Na2Li2Zn2SeS3 (space group No. 8) was studied in DFT-PBEsol, where its one-third of the trace of the high-frequency dielectric tensor equals 5.061 and its isotropically averaged refractive index n(λ → ∞) equals 2.250.
LaY3Pd4O10 (space group No. 6) (-2.4% biaxial strain in the (001) plane) was studied in DFT-r2SCAN, where its elastic strain energy equals 12.16 meV per atom and its average in-plane stress (σxx + σyy)/2 (tensile > 0) equals -6.483 GPa.
As measured, KAgC2 (P4/mmm) has a highest zone-centre phonon of 1963 cm⁻¹ (Raman). Within vdW-DF2, KAgC2 (space group P4/mmm) (remark: without LO-TO splitting) is found to have a highest optical phonon frequency at Γ of 1962 cm-1.
Sr3Sn2O7 (space group No. 65) (on the lattice of Ba3Sn2O7) was studied in DFT-HSE06, where its computed Eg equals 3.29 eV.
Within AM05+SOC, LaCoSi2 (space group Cmcm) is found to have a net magnetic moment μ of 0.10 μB/atom.
Within MACE-MPA-0 (machine-learned potential), BaCa8As6 (space group No. 148) is found to have a volume per atom of 30.3 Å³ per atom.
As measured, Ru (P63/mmc) has a volume of 13.57 Å³/atom (diffraction). Within DFT (LDA), body-centered cubic Ru is found to have a volume per atom of 13.5 Å³ per atom.
Within SCAN, Ti2Ru (space group No. 164) is found to have a volume per atom of 15.1 Å³ per atom.
Within DFT-HSE06, Li6YLuAs4 (space group C2/m) (+2% biaxial strain in the (100) plane) (remark: without LO-TO splitting) is found to have a highest optical phonon frequency at Γ of 444 cm-1.
YGa2Si2 (space group No. 164) was studied in DFT-PBEsol, where its heat of formation equals -0.36 eV/atom.
SnSb2Se2Te2 (space group No. 160) was studied in vdW-DF2, where its heat of formation equals -0.21 eV/atom.
Within DFT-r2SCAN, BaTi2N3 (space group No. 71) is found to have a density of states within about 0.2 eV of the Fermi energy of 0.375 states/eV per atom, an intraband plasma frequency ωp (isotropic average) of 3.131 eV and a mean ρ0 × λ over crystal directions of 19.17 10⁻¹⁶ Ω m².
NaRb2TlF6 (space group No. 148) was studied in DFT-PBEsol (remark: without LO-TO splitting), where its highest optical phonon frequency at Γ equals 463 cm-1.
Within RPA@r²SCAN, Ba2In2O5 (space group No. 123) is found to have a heat of formation of -2.30 eV/atom.
Within DFT-PBEsol, Li2TlPO4 (space group No. 121) (-1% uniaxial strain along [100]) (remark: without LO-TO splitting) is found to have a highest optical phonon frequency at Γ of 957 cm-1.
Within DFT-HSE06, Be4CdTe5 (space group No. 119) is found to have a heat of formation of -0.48 eV/atom.